{"compound": "TlZnSbBr6", "space_group": "P312", "method": "DFT (PBEsol)", "lowest optical phonon at the zone centre (negative if imaginary) [cm⁻¹]": 18.92, "mean electronic relative permittivity": 4.912, "long-wavelength refractive index (mean over directions)": 2.216}
{"compound": "C2N2Te4", "space_group": "P21/c", "method": "N12", "remark": "doubtful: it includes the strain energy of another functional's geometry", "energy of formation [eV per atom]": 0.46}
{"compound": "urea (CH4N2O)", "method": "rVV10", "volume [Å³ per atom]": 8.7, "measured": "volume 9.12 Å³/atom (100 K, diffraction)"}
{"compound": "Rb2Ag2ZrSe4", "space_group": "C222", "system": "at 4 GPa", "method": "DFT (LDA)", "hole mass (harmonic mean over directions) [m_e]": 0.800}
{"compound": "ordered ZrV2MoSi1.5Ge0.5", "space_group": "C2", "method": "DFT (r2SCAN)", "mean distance from the V site to its 15 nearest neighbours [Å]": 2.966}
{"compound": "U-Ni-In compound UNi2In", "space_group": "Fm-3m", "system": "biaxial ε∥ = +2.4%, (001) plane", "method": "SevenNet-l3i5 (machine-learned potential)", "volume [Å³ per atom]": 17.3}
{"compound": "U-Rh-Al compound URhAl", "space_group": "P-62m", "system": "+0.75% uniaxial deformation along [0001]", "method": "HISS", "computed band gap [eV]": 0.00, "measured": "unstrained URhAl (P-62m): band gap 0 eV (a metal, no gap)"}
{"compound": "zirconium carbide (Zr3C)", "space_group": "P6322", "method": "SevenNet-0 (machine-learned potential)", "shear modulus (Hill average) [GPa]": 36.38, "Young's modulus (Hill average) [GPa]": 98.18, "elastic constant C11 [GPa]": 147.2, "elastic constant C12 [GPa]": 79.16, "elastic constant C13 [GPa]": 92.47, "elastic constant C33 [GPa]": 157.4}
{"compound": "Fe-Pd compound FePd8", "space_group": "I4/mmm", "system": "constrained to the FeAu8 lattice", "method": "OFR2", "density of states within about 0.2 eV of the Fermi level [states/eV per atom]": 1.091, "spin polarisation near the Fermi level [%]": -36.85, "largest spin moment on one atom [μB]": 3.483}
{"compound": "C10H8Cl2AgI2N2", "space_group": "P-1", "method": "rVV10", "density of states within about 0.4 eV of the Fermi level [states/eV per atom]": 0.113}
{"compound": "Ti-Au compound TiAu3", "space_group": "Pm-3m", "method": "hybrid DFT (HSE06)", "net moment [μB per atom]": 0.58}
{"compound": "Au-Cu compound Au3Cu", "space_group": "I4/mmm", "method": "DFT (r2SCAN)", "elastic constant C13 [GPa]": 142.0, "elastic constant C33 [GPa]": 181.4, "elastic constant C44 [GPa]": 33.93, "Poisson's ratio (Hill average)": 0.447}
{"compound": "RbAlAsH", "space_group": "P63mc", "method": "MACE-MPA-0+D3(BJ) (machine-learned potential)", "bulk modulus [GPa]": 38}
{"compound": "HfTeSe4", "space_group": "P2/m", "method": "rVV10", "mean electron mass [electron masses]": 0.16}
{"compound": "Cu3CS4", "space_group": "I-42m", "system": "-0.5% uniaxial deformation along [001]", "method": "DFT (r2SCAN)", "energy relative to the unstrained cell [meV/atom]": 0.075, "uniaxial stress, positive in tension [GPa]": -0.380}
{"compound": "zinc lead tin sulfide (ZnPb2SnS4)", "space_group": "C2/m", "method": "DFT (PBEsol)", "lowest optical phonon at the zone centre (negative if imaginary) [cm⁻¹]": -45.98}